We ran PET-OMAD-S (machine-learned potential) on Mg4Pt5Al in P4/mmm and found that its Hill shear modulus is 62.16 GPa, its E_Hill is 161.8 GPa, its C11 is 220.9 GPa, its C12 is 84.98 GPa, its C13 is 109.7 GPa and its C33 is 176.5 GPa. We ran r²SCAN+rVV10 on a TaCo₄Ga₃(100) slab in I4/mmm (10.2 Å thick layer) and found that its net magnetic moment μ is 0.39 Bohr magnetons per atom. When the (100) surface of RhAu3Cu4 in C2/m (6.0 Å film) is calculated with r²SCAN+SOC, the theoretical band gap E_g is 0.00 eV. When a neutral interstitial oxygen atom in HfZrTaS₆ in P312 (simulation box of 27 atoms) is calculated with rVV10, the electronic DOS in a window of about ±0.4 eV centered on the Fermi energy is 0.331 states/eV per atom. We ran r2SCAN meta-GGA on a neutral ruthenium-on-iridium antisite defect (site 2 of 2) in RuIr₃O₈ in Immm (24 atoms per supercell, pure elements as reference) and found that its defect formation energy is -0.88 eV. When Cu3SbTe4 in Pmn21 is calculated with DFT (PBEsol), the θ_D from the mean sound velocity is 188.7 K. When a CsCl-type TiRu(110) slab (8.6 Å thick layer) is calculated with r2SCAN meta-GGA, the work function is 4.65 eV. When silicon substituting for aluminum (site 6 of 6) in ordered AlAs₀.₈₇₅Sb₀.₁₂₅ in Pmm2 (on 1 of 16 sublattice sites) is calculated with r2SCAN meta-GGA, the unit cell dimension a is 4.088 Å, the b lattice parameter is 8.102 Å, the unit-cell edge length c is 11.38 Å, the mean dopant–neighbour distance over the 4 closest atoms is 2.473 Å and the relative change in volume per atom is -0.386 %. When a Ru₄FeGa₅(110) slab in P4/mmm (4.2 Å thick layer) is calculated with DFT (PBEsol), the work function is 4.72 eV. We ran HSE06 hybrid DFT on SrZnO2 in R-3m and found that its V/N is 19.0 Å^3/atom. When SrZnO2 (Pnma) is measured, the volume is 13.90 Å³/atom (diffraction). When a Fe₅Si(112̄0) slab in P3̄m1 (3.9 Å thick layer) is calculated with DFT (PBEsol), the electronic DOS in a window of about ±0.2 eV centered on the Fermi energy is 1.057 states/eV per atom, the spin polarisation near the Fermi level is -45.30 % and the largest local spin magnetic moment μ_spin is 2.446 Bohr magnetons. When a neutral magnesium self-interstitial in BaMg₁₁Zn in C2/m (simulation box of 52 atoms) is calculated with DFT (PBEsol), the electronic DOS in a window of about ±0.4 eV centered on the Fermi energy is 0.437 states/eV per atom. We ran HSE06 hybrid DFT on a neutral H interstitial in SrPbTeO6 in P312 (27-atom cell, from the pure elements) (remark: doubtful: it includes the strain energy of another functional's geometry) and found that its defect formation energy is 0.15 eV. We ran PET-OMAD-S (machine-learned potential) on a neutral Au vacancy (next to 8 Au and 4 Cu) in Au4Cu in I4/mmm (25-atom cell, Au-rich) and found that its defect formation energy is 0.95 eV. We ran r2SCAN meta-GGA on zirconium substituting for titanium (site 1 of 2) in h-BaTiO₃ (on 1 of 6 sublattice sites) and found that its unit cell dimension a is 5.777 Å, its unit-cell edge length c is 14.12 Å, its mean dopant–neighbour distance over the 6 closest atoms is 2.090 Å and its relative change in volume per atom is 2.976 %. We ran r²SCAN+SOC on germanium substituting for silicon (next to 3 Si, 5 Ta and 2 V) in Ta₄V₂Si₅ in C2/c (on 1 of 20 sublattice sites) (remark: doubtful: it includes the strain energy of another functional's geometry) and found that its energy of substitution is 0.58 eV.